Simulation summary

Calculations on CN$_3$V$_2$W$_2$ (space group Pmm2) (-1% isotropic strain within the (001) plane) with PW91 yield a D(E) averaged from about 0.2 eV below to about 0.2 eV above E$_F$ of 0.304 states/eV per atom, a strain energy of 4.699 meV atom⁻¹ and a mean in-plane stress (negative in compression) of -7.995 GPa.

Calculations on Ge$_2$Ta (space group I4/mmm) (uniaxial [100] strain of +3%) with DFT-LDA yield a D(E) averaged from about 0.2 eV below to about 0.2 eV above E$_F$ of 0.265 states/eV per atom, an average Fermi velocity of 8.008 10⁵ m/s, a strain energy of 8.739 meV atom⁻¹ and a uniaxial stress (+ tensile, − compressive) of 5.645 GPa.

Calculations on MnPtSb (space group F$\bar{4}$3m) with GGA-PBE yield a D(E) averaged from about 0.2 eV below to about 0.2 eV above E$_F$ of 0.304 states/eV per atom, an average Fermi velocity of 7.070 10⁵ m/s, a spin polarization around the Fermi energy of 65.65 %, a highest spin magnetic moment among all atomic sites of 3.875 μ_B, an unscreened plasma energy averaged over polarisation directions of 4.660 eV and a mean ρ$_0$ × λ over crystal directions of 17.51 10⁻¹⁶ Ω m². Experiment gives it an ordered moment of 4.02 μB (for Mn, XMCD sum rules).

Calculations on PbPd$_5$Si (space group R3m) (in the Pd$_5$PbGe lattice) with GGA-PBE yield a D(E) averaged from about 0.2 eV below to about 0.2 eV above E$_F$ of 0.521 states/eV per atom.

Calculations on Lu$_2$MgTa (space group Fm$\bar{3}$m) with vdW-DF-cx yield a D(E) averaged from about 0.2 eV below to about 0.2 eV above E$_F$ of 2.030 states/eV per atom and an average Fermi velocity of 1.885 10⁵ m/s.

With LAK, we obtain for IrNiSi$_4$ (space group R$\bar{3}$m) (P = 2.5 GPa) a D(E) averaged from about 0.2 eV below to about 0.2 eV above E$_F$ of 0.176 states/eV per atom.

With GGA-PBE, we obtain for a sheet of SnHgTeSe (-1.5% uniaxial strain in its plane, at right angles to a shortest lattice vector) (remark: doubtful: the k-mesh, or the interpolation on it, may be too coarse) a D(E) averaged from about 0.2 eV below to about 0.2 eV above E$_F$ of 0.424 states/eV per atom.

With r²SCAN, we obtain for CSi$_6$Sn (space group R3m) (+1% isotropic strain within the (0001) plane) (remark: doubtful) a D(E) averaged from about 0.2 eV below to about 0.2 eV above E$_F$ of 0.056 states/eV per atom.